First-principles data

- CuGa2N4Si [P-6m2, No. 187], +2.25% equibiaxial strain in (0001): MACE-MPA-0 (machine-learned potential) atomic volume 10.8 Å³ per atom
- HfTiSi4 [F222]: GGA-PBE atomic volume 15.2 Å³ per atom
- Ti-Ta-Mo compound Ti2TaMo3 [Cmmm, No. 65]: GGA-PBEsol atomic volume 15.7 Å³ per atom
- 4H-CSi [P6_3mc, No. 186], P63mc configuration 2 prior to optimization: r²SCAN atomic volume 10.3 Å³ per atom [measured: CSi (R3m): volume 10.33 Å³/atom (diffraction)]
- calcite-type BFeO3 [R-3c, No. 167], ferromagnetic order: GGA-PBEsol atomic volume 9.0 Å³ per atom [measured: BFeO3 (R-3c): volume 8.95 Å³/atom (diffraction)]
- Hf2ZrSnO8 [I-42m]: GGA-PBEsol atomic volume 11.1 Å³ per atom
- iridium zirconium phosphide (IrZrP2) [P4/nmm, No. 129]: SevenNet-0 (machine-learned potential) atomic volume 16.0 Å³ per atom
- scandium gallium oxide (Sc3GaO6) [R3, No. 146]: PET-MAD-S 1.6 (machine-learned potential) atomic volume 11.2 Å³ per atom
- hafnium tungsten nitride (HfWN2) [P-6m2, No. 187], -1% equibiaxial strain in (10-10): LDA atomic volume 10.4 Å³ per atom
- Ge: GGA-PBE atomic volume 23.9 Å³ per atom [measured: volume 22.64 Å³/atom (298 K, diffraction)]
- ScPb2NbO6 [Pmm2], +1% uniaxial strain along [010]: MACE-MPA-0+D3(BJ) (machine-learned potential) atomic volume 14.1 Å³ per atom
- CuZr [Cm]: GGA-PBEsol atomic volume 16.9 Å³ per atom